DFT results

HSEsol run on wurtzite GaN (P63mc) finished: C33 = 420 GPa, C44 = 102 GPa, C66 = 120 GPa [experimental value: C33 398 GPa (wurtzite), C44 105 GPa (298 K), C66 123 GPa]
optB86b-vdW run on Mo₅Ge₃ (#193) finished: heat of formation = -0.02 eV/atom
optB88-vdW run on indium(III) chloride (InCl₃) (#12) finished: atomic volume = 26.7 Å^3/atom
HSE06 run on CuN3 (I41/a), on the r2SCAN structure finished: computed Eg^dir = 2.35 eV [experimental value: band gap 4.17 eV]
LAK run on α-KYbW finished: atomic volume = 13.2 Å^3/atom
rVV10 run on ilmenite ferrous titanate (#148) finished: Fe spin magnetic moment ms = 3.35 μ_B [experimental value: ordered moment 4 μB (ilmenite, for Fe)]
PBE+U run on dicalcium ferrite (Ca₂Fe₂O₅) (#62) finished: computed energy gap = 1.72 eV
revPBE run on Ru₄LaSb₁₂ (#204) finished: heat of formation = -0.33 eV/atom
r2SCAN+rVV10 run on pyrite-type platinum diantimonide finished: compressional wave velocity vp = 4.53 km/s, shear wave velocity = 2.60 km/s, T_Debye = 302 K [experimental value: Debye temperature 325 K (single crystal, 300 K, calorimetric, approximate, n-type, n = 2.26e18 cm-3 at 77 K, heat capacity)]
G0W0@r2SCAN run on Bi3(TeO6)(BO3) (P63), on the r2SCAN structure finished: computed energy gap = 4.52 eV
BEEF-vdW run on Sc₂Cu₂Sr₃O₅S₂ (#139) finished: atomic volume = 15.9 Å^3/atom [experimental value: volume 15.42 Å³/atom (diffraction)]
r2SCANh run on fluorite calcium fluoride finished: isotropic shear modulus = 44.9 GPa, polycrystalline Young's modulus E = 116 GPa, isotropic Poisson ratio ν = 0.287, C11 = 174 GPa, C12 = 48.9 GPa, C13 = 48.9 GPa [experimental value: shear modulus 42 GPa (polycrystal), Young's modulus 111 GPa (polycrystal, conventional grain size), Poisson's ratio 0.29 (cubic, polycrystal, 293 K), C11 163.8 GPa (fluorite, single crystal, bending and torsion), C12 44.62 GPa (single crystal, 295.5 K)]